DFT results

PBE run on LaCsNF (R3m), +1.5% uniaxial strain along [11-20] finished: volume = 23.2 Å³ per atom
r2SCAN run on NbTa2C3 (Immm) finished: volume = 11.2 Å³ per atom
PBEsol run on double perovskite ScNaCs2F6 finished: volume = 17.0 Å³ per atom
PW91 run on ordered NiGe0.5Si0.5 (Pmm2) finished: volume = 12.6 Å³ per atom
PET-OMat-S (machine-learned potential) run on Pb3Ge3WO12 (R3) finished: volume = 18.1 Å³ per atom
PBE run on SnSi3CGe3 (Cm), -1.5% uniaxial strain along [010] finished: volume = 20.0 Å³ per atom
PBEsol+D3(BJ) run on chalcopyrite ZnSnAs2 (I-42d) finished: volume = 24.2 Å³ per atom; vs experimental value: volume 25.04 Å³/atom (diffraction)
EAM (force field) run on Al2CuAg (R3m), -2% biaxial strain in the (11-20) plane finished: volume = 15.4 Å³ per atom
PBEsol run on face-centered tetragonal indium finished: volume = 25.5 Å³ per atom; vs experimental value: volume 26.02 Å³/atom (diffraction)
vdW-DF-cx run on GeSc4Te7 (P-3m1) finished: volume = 28.7 Å³ per atom
PBEsol run on TaTiSi4 (F222), -2% biaxial strain in the (010) plane finished: volume = 13.6 Å³ per atom
r2SCAN+D3(BJ) run on ordered In0.5Al0.5Sb (P-4m2) finished: volume = 31.7 Å³ per atom